Simulation summary

## CdAs2 in I4122
r2SCAN meta-GGA results
lattice constant a: 8.051 Å
lattice constant c: 4.707 Å
experimental value: a = 7.954, c = 4.678 Å

## Ag$_{2}$CdSiSe$_{2}$Te$_{2}$ in C2, $\mathrm{Cu_{Cd}}$, substituted fraction x = 1/4
r2SCAN meta-GGA results
lattice constant a: 13.72 Å
lattice constant b: 5.990 Å
lattice constant c: 5.967 Å
mean distance from the doped site to its 4 nearest neighbours: 2.558 Å
change in volume per atom: -2.252 %

## CaCu$_{2}$AlS$_{4}$ in I$\bar{4}$2m
r2SCAN meta-GGA results
lattice constant a: 6.311 Å
lattice constant c: 7.544 Å

## CrNi3S4 in P-43m
DFT (PBEsol) results
lattice constant a: 5.124 Å

## TaNbAsP in P1
DFT (PBEsol) results
lattice constant a: 3.370 Å
lattice constant b: 3.377 Å
lattice constant c: 17.33 Å

## Al$_{3}$P$_{2}$Sb in P3m1, $\mathrm{Si_{P}}$ (site 1 of 2), substituted fraction x = 1/18
r2SCAN meta-GGA results
lattice constant a: 4.020 Å
lattice constant c: 10.00 Å
mean distance from the doped site to its 4 nearest neighbours: 2.412 Å
change in volume per atom: 0.206 %

## Y$_{2}$ScAu$_{2}$ in P4/mbm
r2SCAN meta-GGA results
lattice constant a: 8.000 Å
lattice constant c: 3.755 Å

## BeZn$_{3}$Se$_{4}$ in P$\bar{4}$3m, $\mathrm{P_{Se}}$, substituted fraction x = 1/16
r2SCAN meta-GGA results
lattice constant a: 5.524 Å
mean distance from the doped site to its 4 nearest neighbours: 2.264 Å
change in volume per atom: -0.861 %

## Pb4Sn2S3Se3 in P1, Ga substituting for Pb (site 4 of 4), 1 in 8
DFT (PBEsol) results
lattice constant a: 4.138 Å
lattice constant b: 7.238 Å
lattice constant c: 11.11 Å
mean distance from the doped site to its 6 nearest neighbours: 2.885 Å
change in volume per atom: -2.751 %

## half-Heusler TiPtGe, $\mathrm{Sc_{Ge}}$, substituted fraction x = 1/8
r2SCAN meta-GGA results
lattice constant a: 5.994 Å
mean distance from the doped site to its 4 nearest neighbours: 2.593 Å
change in volume per atom: 2.357 %

## Ag$_{3}$In$_{4}$Sn in P3m1
r2SCAN meta-GGA results
lattice constant a: 3.221 Å
lattice constant c: 20.30 Å

## Hf3ZrCo2 in Pmc21
r2SCAN meta-GGA results
lattice constant a: 4.391 Å
lattice constant b: 7.791 Å
lattice constant c: 6.341 Å

## A15 Mo3Al in Pm-3n, Pd substituting for Al, 1 in 8
r2SCAN meta-GGA results
lattice constant a: 4.951 Å
mean distance from the doped site to its 12 nearest neighbours: 2.778 Å
change in volume per atom: 0.340 %

## La$_{3}$GeS$_{2}$ in P$\bar{3}$m1
r2SCAN meta-GGA results
lattice constant a: 4.303 Å
lattice constant c: 10.33 Å
density: 5.545 g/cm³
mean distance to the nearest neighbour: 2.993 Å
shortest distance between two atoms: 2.966 Å

## LiCa$_{4}$B$_{3}$N$_{6}$ in Im$\bar{3}$m, $\mathrm{Sb_{Ca}}$, 12.5% Sb doping
DFT (PBEsol) results
lattice constant a: 7.119 Å
change in volume per atom: 2.879 %

## TiPtGe$_{2}$ in Pmc2$_{1}$
r2SCAN meta-GGA results
lattice constant a: 3.481 Å
lattice constant b: 6.420 Å
lattice constant c: 5.977 Å
density: 9.652 g/cm³
mean distance to the nearest neighbour: 2.550 Å
shortest distance between two atoms: 2.510 Å

## NaAuBr2 in R-3m
DFT (PBEsol) results
lattice constant a: 4.505 Å
lattice constant c: 22.86 Å
density: 4.708 g/cm³
mean distance to the nearest neighbour: 2.543 Å
mean distance from Na to its 6 nearest neighbours: 2.956 Å

## Na2LaTlI6 in R3
r2SCAN meta-GGA results
lattice constant a: 8.180 Å
lattice constant c: 22.48 Å

## Sn$_{2}$SSe$_{3}$ in P1
r2SCAN+D3(BJ) results
lattice constant a: 3.787 Å
lattice constant b: 6.553 Å
lattice constant c: 12.90 Å

## barium disulfide in C2/c
r2SCAN meta-GGA results
lattice constant a: 9.350 Å
lattice constant b: 4.781 Å
lattice constant c: 9.066 Å
experimental value: a = 9.299, b = 4.736, c = 8.993 Å (diffraction, on the paper's own axes)

## LaCuO$_{3}$ in Pbcm
HSE06 hybrid DFT results
lattice constant a: 4.029 Å
lattice constant b: 12.69 Å
lattice constant c: 5.408 Å
density: 6.014 g/cm³
mean distance to the nearest neighbour: 1.941 Å
shortest distance between two atoms: 1.796 Å

## ScHfRh$_{6}$ in P4/mmm
r2SCAN meta-GGA results
lattice constant a: 5.530 Å
lattice constant c: 3.906 Å
density: 11.69 g/cm³
mean distance to the nearest neighbour: 2.756 Å
mean distance from Hf to its 12 nearest neighbours: 2.759 Å

## Mg2Hf2Pt3 in R-3m
r2SCAN meta-GGA results
lattice constant a: 4.597 Å
lattice constant c: 21.70 Å

## LaYRuPd in F-43m, Ag substituting for Ru, 1 in 8
r2SCAN meta-GGA results
lattice constant a: 7.086 Å
mean distance from the doped site to its 8 nearest neighbours: 3.161 Å
change in volume per atom: 1.443 %